First-principles data

DFT (LDA) gives In4TeSe2S (P3m1) (remark: doubtful: the gap is so narrow that the bands may be crossed or inverted) a calculated smallest direct gap of 0.037 eV.
HSE06@PBE gives orthorhombic YAl2N3 (yttrium aluminum nitride) (Cmc2_1, no. 36) (uniaxial strain ε = -1% along [010]) a calculated smallest direct gap of 3.791 eV.
PBE+D3(BJ) gives trigonal ordered GaSe0.25S0.75 (P3m1, no. 156) (+1.5% (0001) biaxial strain, out-of-plane dimension fixed) a calculated smallest direct gap of 1.098 eV.
HSE06@PBE predicts that monoclinic ordered ZrS0.5Se1.5 (C2, no. 5) has a calculated smallest direct gap of 2.699 eV.
GFN1-xTB (tight binding) gives rhombohedral PbSi5N8 (R-3m, no. 166) ((0001) plane strained biaxially by +1.5%) a calculated smallest direct gap of 1.581 eV.
HSE06@PBE gives trigonal zinc silicon nitride (ZnSiN2) (P3m1, no. 156) a calculated smallest direct gap of 2.071 eV.
DFT (PBEsol) gives rhombohedral HfSi2N4 (R3m, no. 160) (lattice fixed to that of GeSi2N4) a calculated smallest direct gap of 2.288 eV.
DFT (PBE) predicts that rhombohedral YAlSe3 (yttrium aluminum selenide) (R32, no. 155) has a calculated smallest direct gap of 1.201 eV.
DFT (PBE) gives rutile-type silicon(IV) oxide a calculated smallest direct gap of 5.013 eV. In the lab, it shows an optical gap of 8.75 eV (single crystal, 290 K, optical absorption threshold).
GW (G0W0@PBE) predicts that cubic cadmium monosulfide (F-43m, no. 216) has a calculated smallest direct gap of 1.985 eV. When CdS (F-43m) is measured, the band gap is 2.4 eV (zincblende, 300 K, direct).
LAK predicts that trigonal In2GaAl5N8 (indium gallium aluminum nitride) (P3m1, no. 156) has a calculated smallest direct gap of 1.554 eV.
DFT (PBE) gives cubic BAs (F-43m) a calculated smallest direct gap of 3.265 eV. In the lab, it shows a smallest direct gap of 4.12 eV (zinc blende, 300 K, spectroscopic ellipsometry).
HSE06@PBE gives trigonal Se (P3221) a calculated smallest direct gap of 1.083 eV. Experimentally, Se (P3221) has a smallest direct gap of 1.95 eV (at an unstated temperature).
DFT (r2SCAN) gives BaAl2HfO6 (R32) (on the lattice of BaAl2TiO6) a calculated smallest direct gap of 3.744 eV.
r²SCAN+D3(BJ) predicts that In6AlSb7 (I-4m2) has a calculated smallest direct gap of 0.536 eV.
B3LYP predicts that monoclinic ordered Sc0.5Al0.5N (C2/m, no. 12) (+1.6% (010) biaxial strain, out-of-plane dimension fixed) has a calculated smallest direct gap of 3.316 eV.
LAK predicts that monoclinic Li4InVO6 (lithium indium vanadium oxide) (Cm, no. 8) ((001) plane strained biaxially by -1%) has a calculated smallest direct gap of 2.857 eV.
DFT (PBEsol) predicts that 8H-carborundum ((0001) plane strained biaxially by +3%) has a calculated smallest direct gap of 2.728 eV. In experiments on unstrained SiC (3C, F-43m), the smallest direct gap is 6.0 eV (298 K).
DFT (PBEsol) predicts that orthorhombic Li2Sr2CTe (Pmn2_1, no. 31) (uniaxial strain ε = -1.6% along [100]) has a calculated smallest direct gap of 0.473 eV.
optB88-vdW gives trigonal Pb2Si3C5 (P3m1, no. 156) (lattice fixed to that of Sn2Si3C5) a calculated smallest direct gap of 1.349 eV.
DFT (PBEsol) predicts that tetragonal CdSnO2 (cadmium tin oxide) (I4mm, no. 107) has a calculated smallest direct gap of 0.877 eV.
hybrid DFT (HSE06) predicts that a 2D form of ordered As2Se1.5S1.5 (uniaxially strained by +2% along a shortest lattice vector) has a calculated smallest direct gap of 3.120 eV.
HSE06@PBE predicts that Si3GeO8 (C2) (on the lattice of SnSi3O8) has a calculated smallest direct gap of 6.702 eV.
hybrid DFT (HSE06) gives cristobalite-type boron orthophosphate (uniaxial strain ε = -0.5% along [110]) a calculated smallest direct gap of 9.395 eV.
HSE06@PBE predicts that zincblende zinc monosulfide (F-43m, no. 216) has a calculated smallest direct gap of 3.395 eV. Experimentally, it has a band gap of 3.6 eV (sphalerite).
DFT (PBEsol) predicts that a 2D form of ZrPtS2Se2 (lattice fixed to that of ZrSnS2Se2) has a calculated smallest direct gap of 0.744 eV.
HSE06@PBE predicts that trigonal Ga2AlAs3 (gallium aluminum arsenide) (P3m1, no. 156) ((0001) plane strained biaxially by +2.4%) has a calculated smallest direct gap of 1.008 eV.
DFT (PBE) gives orthorhombic tetralithium silicate (Li4SiO4) (Cmcm, no. 63) (lattice fixed to that of Li4GeO4) a calculated smallest direct gap of 5.113 eV.
PBE0@PBE gives rhombohedral Zn2SnSiO6 (R3, no. 146) a calculated smallest direct gap of 4.367 eV.
DFT (LDA) predicts that CuPt-ordered Ga0.5Al0.5As (at a pressure of 1.5 GPa) has a calculated smallest direct gap of 0.644 eV.
PBEsol0 predicts that tetragonal ScGaY2N4 (scandium gallium yttrium nitride) (P-42m, no. 111) has a calculated smallest direct gap of 2.350 eV.
DFT (r2SCAN) gives trigonal lanthanum yttriate (LaYO3) (P3m1, no. 156) ((0001) plane strained biaxially by -2.4%) a calculated smallest direct gap of 4.992 eV.